r²SCAN predicts that orthorhombic FeCa$_2$F$_6$ in Cmce has a magnetic moment of 0.00 μB/atom. r²SCAN gives monoclinic Ni$_4$SiGe$_3$ in Pm (P = 6 GPa) a density of states within about 0.2 eV of the Fermi level of 0.262 states/eV per atom. GGA-PBE predicts that orthorhombic CBTSe in Ama2 (remark: doubtful) has a hole mass (harmonic mean over directions) of 1.250 m_e. SevenNet-l3i5 (machine-learned potential) predicts that tetragonal TaGeSi in P4/mmm has a formation energy of -0.21 eV/atom. GGA-PBEsol predicts that purple plague (AuAl$_2$) in Fm-3m has a density of states within about 0.2 eV of the Fermi level of 0.303 states/eV per atom, a mean Fermi velocity of 10.88 10⁵ m/s, a shear modulus (Hill average) of 42.00 GPa, a Young's modulus (Hill average) of 112.4 GPa, an elastic constant C11 of 154.9 GPa and an elastic constant C12 of 95.95 GPa. GGA-PBE predicts that TiWRu2 in Pmma has a volume of 14.8 Å³/atom. PBE0 gives hexagonal GeSiO$_4$ in P-6m2 (P = 4 GPa) a computed band gap of 7.26 eV. r²SCAN predicts that rhombohedral lanthanum yttrium oxide in R-3c has a volume of 15.4 Å³/atom. PET-OMat-S (machine-learned potential) predicts that monoclinic BaNCTeCl in P2$_1$/m (+1.2% (100) biaxial strain) has an energy relative to the unstrained cell of 0.512 meV/atom and a mean in-plane stress, positive in tension of 0.237 GPa. GGA-PBE predicts that rhombohedral NaHfTeSe in R3m (P = 8 GPa) has a volume of 22.3 Å³/atom. HSE06@PBE predicts that SnGe3TeSe3 in Pm has a computed band gap of 1.04 eV. GGA-PBEsol predicts that PbCO3 in R3m (remark: without LO-TO splitting) has a highest zone-center phonon of 1365 cm-1. Experiment gives PbCO3 (Pnma) a highest zone-centre phonon of 1477 cm⁻¹ (298 K, Raman spectroscopy).